Formula  Symmetry  Functional  Atomic volume [Å^3/atom]  observed
CrGe$_2$F$_6$  #15  r2SCAN+U+rVV10  14.1  -
YMn2C2  Fddd  DFT-r2SCAN  11.9  -
SmBi  Fm-3m  r2SCAN+rVV10  32.6  volume 32.19 Å³/atom (diffraction)
HfFe$_2$SiC  #63  DFT-r2SCAN  12.3  -
Ba$_2$AgAu$_4$Ga$_3$  #115  DFT-r2SCAN  23.3  -
CuRhO$_3$  #65  DFT-r2SCAN  10.4  -
MoMnRh$_6$  #123  DFT-r2SCAN  13.9  -
AsI  #12  r2SCAN+rVV10  32.5  -
GdIrGe  #62  DFT-r2SCAN  19.0  -
Ca$_8$Al$_2$Si  #71  DFT-r2SCAN  30.7  -
BiZrGe$_2$O$_8$  #119  DFT-r2SCAN  12.5  -
PtAu$_3$  #12  DFT-r2SCAN  16.9  -
HfTiNiIr  F-43m  DFT-r2SCAN  15.5  -
Li$_9$Co$_7$O$_{16}$  #2  r2SCAN+U  8.0  -
BaSc(BO3)2  R-3  DFT-r2SCAN  13.1  -
Co2ZnGe  Fm-3m  DFT-r2SCAN  11.5  -
TbCuS$_2$  #14  DFT-r2SCAN  18.6  volume 18.56 Å³/atom (diffraction)
MnRh$_4$Ge$_2$  #166  DFT-r2SCAN  14.5  -
NaSr3Sb2H  Immm  r2SCAN+rVV10  29.2  -
YNi2Zn10  Fmmm  DFT-r2SCAN  14.4  -
SnClF$_3$  #148  r2SCAN+rVV10  18.9  -
MgBr$_2$·9H$_2$O  #15  r2SCAN+rVV10  9.7  -
Ti$_4$Nb$_2$Ga$_3$C$_3$  #15  DFT-r2SCAN  13.8  -
ordered Ba$_{0.5}$Ca$_{0.5}$N$_2$  #5  DFT-r2SCAN  15.7  -